Calculated properties

In2AlAsSb2 [F222], -1.5% biaxial strain in the (001) plane
functional: TPSS
remark: doubtful
strain energy Es: 4.100 meV per atom

VMoTiN3 [#44]
functional: r2SCAN
V/N: 9.5 Å^3/atom

HfTiCN [#123], +2% biaxial strain in the (001) plane
functional: PET-MAD-S 1.6 (machine-learned potential)
strain energy Es: 15.55 meV per atom
half-trace of the in-plane stress tensor (compression negative): 10.75 GPa

ordered TiSi0.875Ge0.125 [#10], +2.4% uniaxial strain along [100], other dimensions held
functional: AM05
near-Fermi-level density of states (DOS, window half-width ≈ 0.4 eV): 0.654 states/eV per atom

ordered WNbSe3.5Te0.5 [#6]
functional: LDA
remark: doubtful: it includes the strain energy of another functional's geometry
ΔHf: -0.68 eV atom⁻¹

WHfO5 [#31]
functional: PBE
remark: doubtful
directionally averaged hole effective mass (harmonic mean): 3.085 m_0

CoDyB4 [#55]
functional: PBE
V/N: 9.5 Å^3/atom

TiMgO3 [#99], at 5 GPa
functional: PET-OMAD-S (machine-learned potential)
V/N: 11.5 Å^3/atom
expt.: TiMgO3 (R-3) at ambient pressure: volume = 10.25 Å³/atom (diffraction)